According to HSEsol, ZrIBr (P21/m) has an enthalpy of formation of -1.3 eV/atom.
At the r2SCAN+rVV10 level, Na5MgGeSb (P-6m2, hexagonal) shows an enthalpy of formation of -0.3 eV/atom.
According to r2SCAN meta-GGA, NaTl2ScF6 (sodium thallium scandium fluoride) (Fm-3m, cubic) has an ε_∞ (r2SCAN) of 2.88.
According to r2SCAN+rVV10, GeNBr (C2, monoclinic) has a volume of 22 Å³ per atom.
At the r2SCAN+rVV10 level, K2P4S11 (P1, triclinic) shows an enthalpy of formation of -0.5 eV/atom.
According to r2SCAN meta-GGA, SrAlSiN3 (P21, monoclinic) has an enthalpy of formation of -1.5 eV/atom.
According to r2SCAN+U, NiHfF6 (Fm-3m) has a crystal density of 4.58 g/cm³ and a decomposition energy ΔE_d (compound minus competing phases) of 19 meV/atom.
According to r2SCAN+rVV10, Cs2Cu3SnF12 (cesium copper tin fluoride) (R-3m, rhombohedral) (remark: the magnetic order is undecided) has a max. atomic moment of 0.76 μ_B, a net magnetization of 0.04 T and an energy by which FM order is favored over the best competing order of -32 meV per magnetic atom. In experiments on Cs2Cu3SnF12 (monoclinic low-temperature phase, P21/c), the ordered moment is 0.52 μB (for Cu, 10 K, neutron powder diffraction).
According to G0W0@r2SCAN, K2NaAlH5 (potassium sodium aluminum hydride) (C2, monoclinic) has a theoretical minimum direct band gap (G0W0+SOC) of 1.28 eV and a theoretical G0W0+SOC direct–fundamental gap difference of 0.00 eV.
At the r2SCAN meta-GGA level, SrBiI (P4/nmm) shows a net magnetic moment μ of 0.0 μ_B/atom.
At the r2SCAN meta-GGA level, ScCrO3 (scandium chromium oxide) (Pnma, orthorhombic) shows a volume of 10 Å³ per atom.
According to r2SCAN+rVV10, Cs2SnGeBr6 (Cm, monoclinic) has a volume of 37 Å³ per atom.
At the r2SCAN meta-GGA level, Co6IrPt intermetallic (Fm-3m, cubic) shows an enthalpy of formation of 0.0 eV/atom.
According to r2SCAN meta-GGA, Fe2TiAl (P4/mmm) has a volume of 13 Å³ per atom.
According to a test of r2SCAN's magnetic order (no splitting calculated), LiOsO2F2 (Pnc2, orthorhombic) has an average altermagnetic spin splitting (HSE06) of 0.000 eV.
At the HSE06 hybrid DFT level, KCdScTe3 (Cmcm) shows a theoretical bandgap energy of 1.8 eV.
According to DFT-LDA, GaAlSb2 (gallium aluminum antimonide) (P-4m2, tetragonal) has a net magnetic moment μ of 0.0 μ_B/atom.
According to r2SCAN+rVV10, Fe2Ga3S7 (iron gallium sulfide) (P1, triclinic) has a volume of 21 Å³ per atom.
At the r2SCAN meta-GGA level, LuCo4B4 (P42/nmc) shows a bulk modulus of 241 GPa.
At the r2SCAN meta-GGA level, Ti5Ge3 (titanium germanide) (P63/mcm, hexagonal) shows a modulus of rigidity (G) of 88 GPa and a Young's modulus (Y) of 217 GPa.
According to r2SCAN+rVV10, Fe(OH)3 (R3c, rhombohedral) has a volume of 8 Å³ per atom.
At the r2SCAN meta-GGA level, Ni3Sn-type Mg3Cd shows a crystal density of 3.60 g/cm³, a decomposition energy ΔE_d (compound minus competing phases) of -20 meV/atom, a cohesive energy per atom of 1.63 eV/atom and a D(E_F) of 0.28 per eV per atom.
According to DFT (PBE), YAu intermetallic (Cmcm, orthorhombic) has a net magnetic moment μ of 0.0 μ_B/atom.
According to r2SCAN+rVV10, K2HfF6 (potassium hafnium fluoride) (Fm-3m, cubic) has a modulus of rigidity (G) of 8 GPa and a Young's modulus (Y) of 21 GPa.
According to DFT (PBE), PbCl4 (lead chloride) (P41212, tetragonal) has a crystal density of 2.88 g/cm³, a decomposition energy ΔE_d (compound minus competing phases) of 40 meV/atom and a cohesive energy per atom of 2.42 eV/atom.
According to DFT (PBEsol), BiF3 (bismuth fluoride) (Ama2, orthorhombic) has a volume of 14 Å³ per atom. In experiments on BiF3 (Fm-3m), the volume is 12.09 Å³/atom (295 K, diffraction).
At the r2SCAN+rVV10 level, KAgF2 (Fd-3m) shows a volume of 16 Å³ per atom.
At the HSE06 hybrid DFT level, Rb2TeI6 (I4/m, tetragonal) shows a theoretical direct band gap of 2.32 eV.
At the r2SCAN+D4 level, Y6Bi2Se5S7 (Pm, monoclinic) shows a theoretical bandgap energy of 1.8 eV.
At the r2SCAN meta-GGA level, WRe2C (tungsten rhenium carbide) (Pnma, orthorhombic) shows a crystal density of 18.87 g/cm³, a decomposition energy ΔE_d (compound minus competing phases) of 249 meV/atom, a cohesive energy per atom of 7.51 eV/atom and a D(E_F) of 0.49 per eV per atom.
At the r2SCAN+rVV10 level, Pb3Zn3(TeO6)(PO4)2 (P321, trigonal) shows a volume of 14 Å³ per atom. Measurements on it find a volume of 13.74 Å³/atom (293 K, diffraction).
According to r2SCAN meta-GGA, Ba2Mg12Ru3Sn2 intermetallic (R-3m, rhombohedral) has a max. atomic moment of 0.68 μ_B, a net magnetization of 0.10 T, an abs((N_↑ − N_↓)/(N_↑ + N_↓)) at E_F of 40 % and an energy by which FM order is favored over the best competing order of 37.2 meV per magnetic atom.